- ScHOSe (space group Cmc2$_1$, orthorhombic): r2SCAN+rVV10 hole mass (harmonic mean over directions) 0.738 m_e
- Sn$_2$TiO$_4$ (space group P4$_2$/mbc, tetragonal), under uniaxial strain of -3% in the [110] direction: DFT (PBEsol) hole mass (harmonic mean over directions) 0.735 m_e, energy relative to the unstrained cell 5.296 meV/atom, uniaxial stress, positive in tension -3.538 GPa
- LaAlO$_3$ (space group Imma, orthorhombic): vdW-DF-C09 computed smallest direct gap 3.791 eV [expt.: LaAlO3 (R-3c): band gap = 5.6 eV (single crystal, optical measurement)]
- OsS$_2$Cl$_{12}$ (space group C2/m, monoclinic), same cell size and shape as OsS$_2$Br$_{12}$: r2SCAN+rVV10 net magnetic moment 0.13 μB per atom
- Mo$_3$VS$_8$ (space group P-6m2, hexagonal), under biaxial strain of -0.75% in the (0001) plane: HSE06+D3(BJ) largest spin moment on one atom 1.086 μB
- Sc$_2$FeCo$_3$ (space group R-3m, rhombohedral): DFT (PBEsol) (remark: doubtful: two programs disagree under PBEsol) net magnetic moment 0.60 μB per atom
- Ti3Mo (space group I4/mmm): rVV10 mean Fermi velocity 2.143 10⁵ m/s
- C$_{10}$H$_6$Cl$_6$N$_2$O$_2$ (space group P-1, triclinic): rVV10 volume 13.3 Å³ per atom
- Cd2BiPSe6 (space group Cmc21): DFT (LDA) computed band gap 0.79 eV
- Rb$_4$CuAu$_3$O$_8$ (space group Cm, monoclinic): hybrid DFT (HSE06) volume 21.6 Å³ per atom
- Co (space group I4/mmm, tetragonal): DFT (PBEsol) (remark: doubtful) density 9.162 g/cm³ [expt.: Co (P63/mmc): density = 8860 kg/m³ (at STP)]
- Pb2CoNbO6 (space group Fm-3m): DFT (PBEsol) volume 11.7 Å³ per atom
- C$_{16}$H$_8$F$_6$O$_6$S$_2$ (space group P-1, triclinic), pressure: 1.5 GPa: PET-OMAD-S+D3(BJ) (machine-learned potential) volume 10.1 Å³ per atom [expt.: C16H8F6O6S2 (P-1) at ambient pressure: volume = 11.34 Å³/atom (100 K, diffraction)]
- Fe$_7$Ge (space group I4/mmm, tetragonal): DFT (PBEsol) net magnetic moment 1.92 μB per atom
- CuAlF$_6$ (space group P-3, trigonal), under biaxial strain of -2.4% in the (0001) plane: DFT (PBEsol) (remark: doubtful) net magnetic moment 0.08 μB per atom
- W$_2$P$_3$ (space group C2/m, monoclinic): PET-OMat-S (machine-learned potential) lowest optical phonon at the zone centre (negative if imaginary) 112.1 cm⁻¹
- HfRh (space group Pmma, orthorhombic): DFT (PBEsol) computed band gap 0.00 eV [expt.: HfRh (phase not stated): band gap = 0 eV (a metal, no gap)]
- ZrNi$_4$Zn$_2$Ge (space group P4/mmm, tetragonal): hybrid DFT (HSE06) volume 13.0 Å³ per atom
- V$_3$Mn$_4$Si (space group R-3m, rhombohedral), uniaxial strain ∥ [1-100]: +2%, transverse dimensions constant: DFT (PBEsol) net magnetic moment 0.12 μB per atom
- Sn$_5$SSe$_3$Te (space group R3m, rhombohedral): hybrid DFT (HSE06) computed smallest direct gap 0.342 eV
- CrCo (space group P-6m2, hexagonal): DFT (PBEsol) volume 10.6 Å³ per atom
- Na3ReO4 (space group Imm2): MACE-MPA-0+D3(BJ) (machine-learned potential) volume 15.9 Å³ per atom
- AuTaS$_3$ (space group Cmcm, orthorhombic), pressure: 12 GPa: DFT (PBEsol) density of states within about 0.2 eV of the Fermi level 0.064 states/eV per atom
- Hf2TeSH2Br2 (space group Pm): HSE06+D3 onset of strong absorption (10 per μm) 2.723 eV, reflectance at 589 nm 23.47 %, refractive index at 589 nm 2.880, extinction coefficient at 589 nm 0.000, refractive index at 193 nm 2.358, extinction coefficient at 193 nm 1.724